DFT results

1. SrGe2B2O8 [Pnma]: r²SCAN atomic volume 12 Å3/atom [expt.: volume = 11.79 Å³/atom (293 K, diffraction)]
2. Li2MgIn [Fm-3m, #225]: r²SCAN atomic volume 19 Å3/atom
3. Nb3N4 [Amm2, #38]: PBEsol atomic volume 10 Å3/atom
4. Na2S2O3 [Cm, #8]: r2SCAN+rVV10 atomic volume 18 Å3/atom [expt.: Na2S2O3 (P21/c): volume = 16.00 Å³/atom (diffraction)]
5. K2GaSb2 [Pnma, #62]: r2SCAN+rVV10 atomic volume 35 Å3/atom
6. Ta2BS2 [R-3m, #166]: r2SCAN+rVV10 atomic volume 16 Å3/atom
7. Bi4I3Br [Cmc21]: r2SCAN+rVV10 atomic volume 39 Å3/atom
8. Li3Be4Si4 [I4/mmm, #139]: r²SCAN atomic volume 14 Å3/atom
9. Lu7Y2Pd6Cu [P4mm]: r²SCAN atomic volume 22 Å3/atom
10. Tl2CdSe2 [I-42d, #122]: r2SCAN+rVV10 atomic volume 30 Å3/atom
11. Ba3CaTi4O12 [P4mm]: r²SCAN atomic volume 13 Å3/atom
12. HfZrS [P-3m1, #164]: r²SCAN atomic volume 20 Å3/atom
13. UO2(SO4) [P4122, #91]: r²SCAN atomic volume 19 Å3/atom [expt.: UO2(SO4) (P21/c): volume = 15.08 Å³/atom (diffraction)]
14. LaI2 [I4/mmm, #139]: r²SCAN atomic volume 38 Å3/atom [expt.: volume = 35.81 Å³/atom (diffraction)]
15. TeCl4 [I41/amd]: r2SCAN+rVV10 atomic volume 24 Å3/atom [expt.: TeCl4 (C2/c): volume = 29.59 Å³/atom (173 K, diffraction)]
16. KBa2 [P63/mmc, #194]: r²SCAN atomic volume 76 Å3/atom